Computed values

At the DFT (r2SCAN) level, ordered Sc0.5In0.5N [R-3m, No. 166] shows a density of 6.458 g cm⁻³ and an average nearest-neighbor distance ⟨d_NN⟩ of 2.278 angstrom.
At the DFT (PBEsol) level, KScZr2O6 [I-42m] shows a density of 4.769 g cm⁻³, an average nearest-neighbor distance ⟨d_NN⟩ of 2.152 angstrom, a lattice parameter along the a axis of 5.529 angstrom, a cell parameter along the c axis of 8.258 angstrom and a mean bond length between the Zr site and its 6 nearest neighbours of 2.083 angstrom.
According to PBE+D3(BJ), ordered Sn0.5Si0.5S2 [P-4m2, No. 115] has a density of 3.318 g cm⁻³, an average nearest-neighbor distance ⟨d_NN⟩ of 2.295 angstrom, a lattice parameter along the a axis of 3.534 angstrom, a cell parameter along the c axis of 11.02 angstrom and a mean bond length between the Sn site and its 4 nearest neighbours of 2.393 angstrom.
At the DFT (PBEsol) level, CoCrSn2 [P2/m, No. 10] shows a density of 8.238 g cm⁻³, an average nearest-neighbor distance ⟨d_NN⟩ of 2.620 angstrom, a lattice parameter along the a axis of 5.233 angstrom, a b of 4.375 angstrom, a cell parameter along the c axis of 9.202 angstrom and a conventional unit cell angle β of 90.76 °.
At the DFT (PBEsol) level, GeO3Ti [R-3, No. 148] shows a density of 3.994 g cm⁻³, an average nearest-neighbor distance ⟨d_NN⟩ of 1.913 angstrom, a lattice parameter along the a axis of 4.980 angstrom, a cell parameter along the c axis of 19.57 angstrom and a mean bond length between the Ge site and its 6 nearest neighbours of 2.690 angstrom.
At the DFT (PBEsol) level, Ce2O6Ti [P-3m1, No. 164] shows a density of 6.641 g cm⁻³, an average nearest-neighbor distance ⟨d_NN⟩ of 2.158 angstrom, a lattice parameter along the a axis of 3.754 angstrom, a cell parameter along the c axis of 8.688 angstrom and a mean bond length between the Ti site and its 8 nearest neighbours of 2.151 angstrom.
According to DFT (PBEsol), PbRuO3 [Pm-3m] has a density of 9.754 g cm⁻³, an average nearest-neighbor distance ⟨d_NN⟩ of 2.127 angstrom, a lattice parameter along the a axis of 3.929 angstrom and a mean bond length between the Pb site and its 12 nearest neighbours of 2.778 angstrom.
According to DFT (PBEsol), MoO5Zr [Pmn21, No. 31] has a density of 4.432 g cm⁻³, an average nearest-neighbor distance ⟨d_NN⟩ of 1.882 angstrom, a lattice parameter along the a axis of 3.829 angstrom, a b of 3.930 angstrom, a cell parameter along the c axis of 13.30 angstrom and a mean bond length between the Mo site and its 6 nearest neighbours of 1.937 angstrom.
According to DFT (PBEsol), C4Ge4PbSi7 [P3m1, No. 156] has a density of 4.972 g cm⁻³, an average nearest-neighbor distance ⟨d_NN⟩ of 2.101 angstrom, a lattice parameter along the a axis of 3.262 angstrom and a mean bond length between the Pb site and its 10 nearest neighbours of 3.231 angstrom.
According to DFT (PBEsol), BaSe6SrZr2 [P-6m2, No. 187] has a density of 5.451 g cm⁻³, an average nearest-neighbor distance ⟨d_NN⟩ of 2.836 angstrom, a lattice parameter along the a axis of 7.026 angstrom, a cell parameter along the c axis of 6.279 angstrom and a mean bond length between the Se site and its 2 nearest neighbours of 2.666 angstrom.
According to DFT (PBEsol), Ga5P2As2Sb [Imm2] has a density of 4.997 g cm⁻³, an average nearest-neighbor distance ⟨d_NN⟩ of 2.434 angstrom, a lattice parameter along the a axis of 4.004 angstrom, a b of 4.004 angstrom, a cell parameter along the c axis of 28.28 angstrom and a mean bond length between the Ga site and its 4 nearest neighbours of 2.453 angstrom.
At the DFT (PBE) level, bcc elemental iron shows a density of 8.166 g cm⁻³, an average nearest-neighbor distance ⟨d_NN⟩ of 2.453 angstrom, a lattice parameter along the a axis of 2.832 angstrom and a mean bond length between the Fe site and its 8 nearest neighbours of 2.453 angstrom. In the lab, it shows a density of 7800 kg/m³ (purified) and a = 2.932 Å (bcc, high-temperature, above 1394 C).
At the DFT (PBE) level, CoOSSr [Pmmm, No. 47] shows a density of 4.383 g cm⁻³, an average nearest-neighbor distance ⟨d_NN⟩ of 2.251 angstrom, a lattice parameter along the a axis of 3.879 angstrom, a b of 4.172 angstrom, a cell parameter along the c axis of 4.556 angstrom and a mean bond length between the Co site and its 2 nearest neighbours of 1.939 angstrom.
According to DFT (PBEsol), Hg6S5Se [P3m1, No. 156] has a density of 7.652 g cm⁻³, an average nearest-neighbor distance ⟨d_NN⟩ of 2.557 angstrom, a lattice parameter along the a axis of 4.193 angstrom, a cell parameter along the c axis of 20.57 angstrom and a mean bond length between the Hg site and its 4 nearest neighbours of 2.569 angstrom.
At the DFT (LDA) level, Al2PdRu [P4/mmm, No. 123] shows a density of 8.166 g cm⁻³, an average nearest-neighbor distance ⟨d_NN⟩ of 2.560 angstrom, a lattice parameter along the a axis of 3.011 angstrom, a cell parameter along the c axis of 5.865 angstrom and a mean bond length between the Pd site and its 14 nearest neighbours of 2.787 angstrom.
According to DFT (PBEsol), Cd3Mo [Pm-3m, No. 221] has a density of 9.943 g cm⁻³, an average nearest-neighbor distance ⟨d_NN⟩ of 2.946 angstrom, a lattice parameter along the a axis of 4.167 angstrom and a mean bond length between the Mo site and its 12 nearest neighbours of 2.946 angstrom.
According to DFT (PBEsol), TaSi2 (tantalum disilicide) [Fm-3m, No. 225] has a density of 7.314 g cm⁻³, an average nearest-neighbor distance ⟨d_NN⟩ of 2.595 angstrom, a lattice parameter along the a axis of 5.994 angstrom and a smallest separation between any tantalum atom and another atom of 2.595 angstrom. Experiment gives TaSi2 (C40, P6222) a density of 9140 kg/m³.
At the DFT (PBEsol) level, CsCl-type cobalt monoaluminide shows a density of 6.344 g cm⁻³, an average nearest-neighbor distance ⟨d_NN⟩ of 2.444 angstrom, a lattice parameter along the a axis of 2.823 angstrom and a mean bond length between the Al site and its 8 nearest neighbours of 2.444 angstrom. In experiments on it, the density is 6.14 g/cm³ (B2, from lattice parameters) and a = 2.86 Å (CsCl type).
At the DFT (LDA) level, ordered Mg0.25Zn0.75O [Cm, No. 8] (P3m1 ordered phase) shows a density of 5.155 g cm⁻³ and an average nearest-neighbor distance ⟨d_NN⟩ of 1.950 angstrom.
At the DFT (PBEsol) level, CoCuTa2 [P4/mmm, No. 123] shows a density of 14.19 g cm⁻³, an average nearest-neighbor distance ⟨d_NN⟩ of 2.663 angstrom, a lattice parameter along the a axis of 2.765 angstrom, a cell parameter along the c axis of 7.412 angstrom and a mean bond length between the Ta site and its 14 nearest neighbours of 2.859 angstrom.
According to DFT (PBE), As3Ga3In2N2 [Imm2, No. 44] has a density of 5.664 g cm⁻³, an average nearest-neighbor distance ⟨d_NN⟩ of 2.320 angstrom, a lattice parameter along the a axis of 3.880 angstrom, a b of 3.885 angstrom, a cell parameter along the c axis of 26.90 angstrom and a mean bond length between the N site and its 4 nearest neighbours of 2.195 angstrom.
At the DFT (PBE) level, Ni3MgO4 [Pm-3n] shows a density of 5.765 g cm⁻³, an average nearest-neighbor distance ⟨d_NN⟩ of 1.941 angstrom, a lattice parameter along the a axis of 5.340 angstrom and a mean bond length between the Mg site and its 8 nearest neighbours of 2.312 angstrom.
According to DFT (PBEsol), MoFeB [P-62m] has a density of 8.874 g cm⁻³, an average nearest-neighbor distance ⟨d_NN⟩ of 2.218 angstrom, a lattice parameter along the a axis of 5.869 angstrom, a cell parameter along the c axis of 3.060 angstrom and a mean bond length between the Mo site and its 11 nearest neighbours of 2.475 angstrom.
According to PBE+D3(BJ), Mo3S6Se2W [P3m1, No. 156] has a density of 6.366 g cm⁻³, an average nearest-neighbor distance ⟨d_NN⟩ of 2.423 angstrom, a lattice parameter along the a axis of 3.180 angstrom, a cell parameter along the c axis of 24.49 angstrom and a mean bond length between the W site and its 6 nearest neighbours of 2.413 angstrom.
At the DFT (PBEsol) level, K2AgVS4 [Fddd] shows a density of 3.030 g cm⁻³, an average nearest-neighbor distance ⟨d_NN⟩ of 2.473 angstrom, a lattice parameter along the a axis of 5.684 angstrom, a b of 12.81 angstrom, a cell parameter along the c axis of 22.00 angstrom and a mean bond length between the S site and its 2 nearest neighbours of 2.322 angstrom. In experiments on it, a = 5.807, b = 12.939, c = 22.296 Å (diffraction, on the paper's own axes).
According to DFT (r2SCAN), N4Nb2TaV [P3m1, No. 156] has a density of 9.525 g cm⁻³, an average nearest-neighbor distance ⟨d_NN⟩ of 2.179 angstrom, a lattice parameter along the a axis of 2.907 angstrom, a cell parameter along the c axis of 11.28 angstrom and a mean bond length between the V site and its 6 nearest neighbours of 2.125 angstrom.
According to DFT (PBEsol), Fe4NbY [F-43m, No. 216] has a density of 8.009 g cm⁻³, an average nearest-neighbor distance ⟨d_NN⟩ of 2.591 angstrom, a lattice parameter along the a axis of 6.952 angstrom and a mean bond length between the Nb site and its 16 nearest neighbours of 2.913 angstrom.
According to DFT (PBEsol), Li2NbBiO6 [R3] (R3 order with 50% unlike pairs) has a density of 5.769 g cm⁻³, an average nearest-neighbor distance ⟨d_NN⟩ of 1.965 angstrom, a lattice parameter along the a axis of 5.322 angstrom and a cell parameter along the c axis of 28.99 angstrom.
According to DFT (r2SCAN), L10 PtPd [P4/mmm] has a density of 16.57 g cm⁻³ and an average nearest-neighbor distance ⟨d_NN⟩ of 2.774 angstrom.
At the DFT (r2SCAN) level, Al2As3Ga [Imm2, No. 44] shows a density of 4.223 g cm⁻³, an average nearest-neighbor distance ⟨d_NN⟩ of 2.456 angstrom, a lattice parameter along the a axis of 4.016 angstrom, a b of 12.04 angstrom, a cell parameter along the c axis of 5.669 angstrom and a mean bond length between the As site and its 4 nearest neighbours of 2.457 angstrom.
According to DFT (LDA), CsNa4 [Immm] has a density of 1.682 g cm⁻³, an average nearest-neighbor distance ⟨d_NN⟩ of 3.616 angstrom, a lattice parameter along the a axis of 4.453 angstrom, a b of 5.935 angstrom, a cell parameter along the c axis of 16.80 angstrom and a mean bond length between the Na site and its 14 nearest neighbours of 4.230 angstrom.
At the DFT (r2SCAN) level, CMn3Pt [P-4m2, No. 115] shows a density of 9.845 g cm⁻³, an average nearest-neighbor distance ⟨d_NN⟩ of 2.138 angstrom, a lattice parameter along the a axis of 3.991 angstrom, a cell parameter along the c axis of 3.938 angstrom and a mean bond length between the C site and its 6 nearest neighbours of 1.987 angstrom.